Task: estimate the AM05+SOC result for UWB₄ (Cmmm) (+3% biaxial strain in the (001) plane).
Answer: calculated energy gap 0.0 eV

Task: estimate the r²SCAN result for In₃Te₂ (R-3m) (at 3 GPa).
Answer: ΔV/V -7.021 %

Q: What does LDA give for TiSnPtS₆ (R3) (+2% biaxial strain in the (0001) plane, other dimensions held) (remark: doubtful: it relaxed to a cell whose proportions differ from the given one's by over 8%)?
A: The E(ε) − E(0) is 8.140 meV per atom and the mean in-plane stress σ_∥ (positive = tensile) is 3.042 GPa.

Task: estimate the r²SCAN result for AuIn2 (Fm-3m) (+1.5% uniaxial strain along [111], other dimensions held).
Answer: DOS within ~0.2 eV of E_F 0.337 states/eV per atom, average electron speed at the Fermi level 12.03 10⁵ m/s, E(ε) − E(0) 1.128 meV per atom and uniaxial tensile stress (negative in compression) 1.213 GPa

Q: What does PET-OMat-S (machine-learned potential) give for La₈Sc₂Sb₂SeS₃ (C2/m)?
A: The enthalpy of formation is -1.1 eV per atom.

Q: What does PBEsol give for Ca₂AgSbS₄ (P2/m)?
A: The V/N is 22 Å³ per atom.

Q: What does PBEsol give for KNaUCl₆ (Cm)?
A: The V/N is 30 Å³ per atom.

Task: estimate the r²SCAN result for Fe3Pt2Co3 (P-4m2).
Answer: D_calc 12.10 g cm⁻³, nearest-neighbor distance averaged over all atoms 2.578 Å, lattice constant a 3.645 Å, c lattice constant 7.588 Å and average nearest-neighbor distance at the 12-coordinate Co site 2.605 Å

Task: estimate the PBEsol result for BaSeI (Immm) (on the lattice of BaSeBr).
Answer: calculated minimum vertical band gap 1.671 eV

Q: What does mTASK give for Pb₄Sn₄SeTe₇ (R3m) (at 1.5 GPa)?
A: The calculated energy gap is 0.9 eV.

Q: What does HSE06+D3(BJ) give for TeOI₂ (P2₁/c) (at 1 GPa)?
A: The calculated energy gap is 1.3 eV.

As measured, Cu2NiSn (alloy, Fm-3m) has a formation enthalpy of -56.39 kJ/mol (298 K, tin solution drop calorimetry).
Task: estimate the HSE06 result for Cu₂NiSn (P4/mmm).
Answer: enthalpy of formation -0.1 eV per atom

Task: estimate the PET-OMat-S (machine-learned potential) result for Zr₃Sb (I-4).
Answer: V/N 23 Å³ per atom

Task: estimate the PET-OMAD-S (machine-learned potential) result for Bi₃In₃ZrTe₈ (R-3m).
Answer: elastic tensor component C44 35.55 GPa, Poisson's ratio ν_H in the Hill approximation 0.257, longitudinal wave speed c_L in a polycrystal 2.972 km s⁻¹, polycrystalline transverse sound velocity 1.700 km s⁻¹ and Debye temperature derived from elastic moduli 175.2 K

Q: What does vdW-DF-cx give for MnIr2Al3 (P4/mmm) (-3.6% biaxial strain in the (110) plane, other dimensions held)?
A: The DOS within ~0.2 eV of E_F is 0.416 states/eV per atom, the spin polarization near E_F is -67.42 % and the maximum local spin moment is 1.405 Bohr magnetons.

Q: What does MACE-MPA-0 (machine-learned potential) give for Ir4AuSn5 (P4/mmm)?
A: The enthalpy of formation is 0.1 eV per atom.